Calculated properties

When Sc5In4Sn (space group P4/mmm) is calculated with PET-OMAD-S (machine-learned potential), the bulk modulus B is 69 GPa.

When Mn5In (space group No. 65) is calculated with BEEF-vdW (remark: doubtful), the net magnetic moment μ is 0.5 μB per atom.

We ran MACE-MPA-0 (machine-learned potential) on InAl3PAs3 (space group Pmm2) and found that its bulk modulus B is 76 GPa.

When LaScRh2Te2 (space group No. 115) is calculated with SCAN+rVV10, the CBM effective mass is 0.44 m_e.

We ran PET-OMAD-S (machine-learned potential) on BaPb6 (space group No. 63) and found that its cell volume per atom is 36 Å³/atom.

We ran r2SCAN on CrB-type NbB (biaxially strained by +2% in the (010) plane) and found that its distance from niobium to the furthest atom in its first coordination sphere is 2.561 Å and its lattice strain perpendicular to the (010) planes is -0.860 %.

We ran GW (G0W0 from r2SCAN) on Ga4B3As7 (space group No. 160) (biaxially strained by +1% in the (0001) plane) and found that its calculated band-gap energy is 0.9 eV.

We ran BLYP on LaC2 (space group No. 12) and found that its electronic density of states near the Fermi level (within about 0.2 eV) is 0.161 states/eV per atom.

We ran LDA (VWN) on Hf4NbFe5 (space group No. 123) (in the ferromagnetic phase) and found that its calculated band-gap energy is 0.0 eV.

When H8Ni3P2O12 (space group No. 14) is calculated with r2SCAN, the net magnetic moment μ is 0.2 μB per atom.

We ran rev-vdW-DF2 on 1T-TaS2 (+2% [11-20] uniaxial strain) and found that its electronic density of states near the Fermi level (within about 0.2 eV) is 0.525 states/eV per atom, its mean Fermi velocity ⟨v_F⟩ is 5.106 10⁵ m/s, its strain energy per atom is 3.569 meV per atom and its uniaxial stress (tension positive) is 2.953 GPa.

We ran WC on TiZnGa2 (space group No. 123) and found that its cell volume per atom is 15 Å³/atom.

When PuNTe (space group No. 129) (+3% biaxial strain in (001), no Poisson relaxation) is calculated with LDA, the net magnetic moment μ is 1.2 μB per atom.

We ran r2SCAN on CdMnTe2 (space group No. 8) (biaxially strained by +2% in the (001) plane) and found that its net magnetic moment μ is 0.0 μB per atom.

When Y2Cr2C3 (space group No. 12) (biaxially strained by -1% in the (001) plane) is calculated with r2SCAN, the cell volume per atom is 13 Å³/atom.

We ran optB88-vdW on PbVO3 (space group No. 11) (opposite spins on successive (010) layers) and found that its net magnetic moment μ is 0.0 μB per atom.

When Ta3Ag (space group No. 223) is calculated with PBEsol, the electronic density of states near the Fermi level (within about 0.2 eV) is 1.428 states/eV per atom.

When BaAg2ZnSb (space group No. 44) is calculated with PBEsol, the electronic density of states near the Fermi level (within about 0.2 eV) is 0.344 states/eV per atom, the arithmetic mean of the Voigt and Reuss shear moduli is 18.88 GPa, the isotropic Young's modulus in the Voigt–Reuss–Hill (VRH) scheme is 51.09 GPa, the Poisson's ratio (Voigt–Reuss–Hill average) is 0.353, the longitudinal sound velocity v_l (polycrystalline) is 3.338 km s⁻¹ and the transverse sound velocity v_t of the polycrystalline aggregate is 1.591 km s⁻¹.

When CSi5 (space group No. 155) (biaxially strained by +1% in the (0001) plane) is calculated with PBEsol, the cell volume per atom is 16 Å³/atom.

When ZnAg2C2O6 (space group No. 147) is calculated with r2SCAN+rVV10, the cell volume per atom is 12 Å³/atom.

When CdZn3Se3Te (space group R3m) is calculated with MACE-MPA-0 (machine-learned potential), the bulk modulus B is 48 GPa.

We ran LDA+SOC on Sr6IrO (space group No. 162) (+1.6% [0001] uniaxial strain) and found that its cell volume per atom is 37 Å³/atom.

We ran PBEsol on Y2CoNi4Si3 (space group No. 115) (external pressure of 4 GPa) and found that its cell volume per atom is 14 Å³/atom.

We ran MACE-MPA-0 (machine-learned potential) on YCo2B2 (space group No. 70) and found that its cell volume per atom is 12 Å³/atom. Measurements on YCo2B2 (I4/mmm) find a volume of 11.84 Å³/atom (diffraction).